Calculated properties

DFT-r2SCAN gives Hf10FeSnSb4 (I422) a V/N of 21 Å^3/atom.
DFT-r2SCAN gives tetragonal Al9 Pd2 Sr1 (I4_1/amd) a real part ε_1 of the complex permittivity for 633 nm light of -12 and an imaginary relative permittivity (2nk) at 633 nm of 27.
r2SCAN+U shifted to the HSE06 gap gives Ni3PtO2(BO3)2 (C2/m) a direct optical absorption onset E_onset at 1 μm⁻¹ of 3.70 eV, a calculated absorption onset relative to the band gap of 0.12 eV, a direct optical absorption onset E_onset at 10 μm⁻¹ of 3.89 eV, a coefficient of direct absorption for 589 nm light of 0.00 per μm and an ideal solar cell efficiency for a 0.5 μm thick absorber with direct absorption only of 0.6 %.
DFT-r2SCAN predicts that tetragonal Mo2 Ni9 Zn1 (P4/mmm) has a real part ε_1 of the complex permittivity for 633 nm light of -6.3 and an imaginary relative permittivity (2nk) at 633 nm of 41.
DFT-r2SCAN gives monoclinic Ca2 Ge1 Rh2 (C2/c) an elastic modulus c11 of 134 GPa, an elastic modulus c12 of 59.5 GPa, an elastic modulus c13 of 75.1 GPa, an elastic modulus c22 of 102 GPa, an elastic modulus c23 of 55.7 GPa and an elastic modulus c33 of 130 GPa.
When MgCd (Pmma) is measured, the volume is 21.31 Å³/atom (diffraction). DFT-r2SCAN gives B19 MgCd a V/N of 21 Å^3/atom.
r2SCAN+rVV10 predicts that trigonal Br6 Hg1 K1 Ru1 (P312) has a magnetization M of 0.0 μB per atom.
r2SCAN+rVV10 gives Rb4CeTb3S8 (R-3m) a m_e* in the ab plane of 0.60 mₑ and an effective mass of electrons along the crystallographic c axis of 0.74 mₑ.
DFT-r2SCAN gives monoclinic C1 Sc4 Se1 (C2/c) a net magnetization of 0.026 T and a spin polarization at the Fermi level of 3 %.
r2SCAN shifted to the HSE06 gap gives orthorhombic Co3 K2 Se4 (Fmmm) a RI at 589 nm (along a) of 3.35, a n (E ∥ b, λ = 589 nm) of 3.32 and a n_c(589 nm) of 2.84.
DFT-r2SCAN gives tetragonal Au4 Ba2 Sn3 Zn1 (P-4m2) a ρλ along the worst axis of 28.0 ×10⁻¹⁶ Ω m².
DFT-r2SCAN predicts that tetragonal Fe4 Zn5 (I4/mmm) has a net magnetization of 1.07 T and a spin polarization at the Fermi level of -30 %.
r2SCAN+SOC gives triclinic Ca3 Ga3 N5 (P-1) an energy separation of the spin-split valence bands of 0.00 meV, a valence-band spin-splitting constant of 0.00 eV Å, a SOC-induced conduction-band spin splitting of 0.00 meV and a k-linear conduction-band spin-splitting coefficient of 0.00 eV Å.
DFT-r2SCAN gives orthorhombic Rh1 Ta4 W3 (Pmmm) a V/N of 17 Å^3/atom.
DFT-r2SCAN predicts that KCr5S8 (C2/m) has a Bader partial charge averaged over K sites of 0.86 e, a Bader partial charge averaged over Cr sites of 1.40 e and a Bader partial charge averaged over S sites of -0.98 e.
DFT-r2SCAN gives monoclinic Ag2 Zn5 (C2/m) a ρλ along the worst axis of 13.8 ×10⁻¹⁶ Ω m².
DFT-r2SCAN gives hexagonal Al1 Ba1 Sn1 (P6_3/mmc) an enthalpy of formation of -0.6 eV/atom.
DFT-r2SCAN predicts that YAgMo2O8 (C2/m) has a Bader partial charge averaged over Ag sites of 0.76 e, a Bader partial charge averaged over Y sites of 2.34 e, a Bader partial charge averaged over Mo sites of 2.81 e and a Bader partial charge averaged over O sites of -1.09 e.
r2SCAN+rVV10 predicts that orthorhombic Br8 F1 Pa2 (Immm) has an abs(m_spin) on Pa (SOC) of 0.36 μ_B.
DFT-HSE06 gives trigonal Cl8 Li1 Mn2 Tl3 (P-3m1) a calculated lowest direct bandgap of 4.86 eV and a calculated SOC-corrected band gap of 4.41 eV.
r2SCAN+rVV10 predicts that tetragonal Rb4 S4 Si1 (P4_2/nmc) has a 4p orbital population per Rb atom (occupied states) of 6.0, a Rb 4p-band center vs. VBM (occupied states) of -10.34 eV, a 3p orbital population per Si atom (occupied states) of 2.3, a 3p orbital population per S atom (occupied states) of 5.1 and a S 3p-band center vs. VBM (occupied states) of -1.28 eV.
r2SCAN+U predicts that monoclinic Na2 Np1 O6 Sr2 (C2/m) has an abs(m_spin) on Np (SOC) of 0.98 μ_B and a total spin magnetic moment with spin-orbit coupling of 0.95 μB per formula unit.
r2SCAN+SOC predicts that antifluorite Mg2Ge (Fm-3m) has a SO split-off energy of 0.19 eV, an energy separation of the spin-split valence bands of 0.00 meV, a valence-band spin-splitting constant of 0.00 eV Å, a SOC-induced conduction-band spin splitting of 0.00 meV and a k-linear conduction-band spin-splitting coefficient of 0.00 eV Å.
DFT-HSE06 gives trigonal Ag1 Al1 F6 Mg1 (P-31c) a calculated band gap of 5.1 eV.
r2SCAN+U gives K3CuPd2F9 (C2/m) a shortest Cu–F bond length of 1.89 angstrom, a shortest Pd–F bond length of 2.13 angstrom and a shortest K–F bond length of 2.81 angstrom.
DFT-r2SCAN predicts that monoclinic C3 Hf2 In3 Zr4 (C2/c) has a ρλ along the worst axis of 76.4 ×10⁻¹⁶ Ω m².
DFT-r2SCAN predicts that tetragonal Ni2 Sn1 Tb2 (P4/mbm) has a Ni–Ni nearest-neighbor distance of 2.47 angstrom, a shortest Tb–Ni bond length of 2.81 angstrom and a shortest Ni–Sn bond length of 2.92 angstrom.
DFT-r2SCAN gives monoclinic C2 Nb1 Ti2 (C2/c) an imaginary part of the dielectric constant due to interband transitions at 3 eV of 13 and an imaginary part of the dielectric constant due to interband transitions at 5 eV of 11.
DFT-r2SCAN gives IrPt3Zn4 (P4/mmm) (remark: metallic, and in good metals electrons carry most of the heat) a bulk-to-shear modulus ratio of 3.03, a longitudinal acoustic velocity of 4.36 km/s, a v_t of 2.09 km/s, an average elastic wave velocity v_m of 2.35 km/s, a Debye temperature T_D of 289 K and a minimum phonon thermal conductivity of 0.82 W/m-K.
DFT-r2SCAN gives orthorhombic Al1 Ca2 Ga1 O5 (Ima2) an unsigned quadrupole coupling constant (QCC) of Ga of 36.2 MHz, a highest nuclear quadrupole resonance frequency of gallium of 18.2 MHz, an electric field gradient (EFG) V_zz at aluminum nuclei of 3.03 ×10²¹ V/m², an EFG asymmetry parameter η at the Al site of 0.13, an unsigned quadrupole coupling constant (QCC) of Al of 10.7 MHz and a highest nuclear quadrupole resonance frequency of aluminum of 3.21 MHz.
DFT-r2SCAN predicts that orthorhombic Mg1 Pt4 (Imma) has a Fermi-level DOS projected onto Pt 5d orbitals (per eV per Pt atom) of 0.61.
r2SCAN+rVV10 gives tetragonal As2 Sb1 Sr4 (I-42d) (remark: metallic, and in good metals electrons carry most of the heat) a bulk-to-shear modulus ratio of 2.08, a longitudinal acoustic velocity of 3.70 km/s, a v_t of 2.00 km/s, an average elastic wave velocity v_m of 2.24 km/s, a Debye temperature T_D of 211 K and a minimum phonon thermal conductivity of 0.43 W/m-K.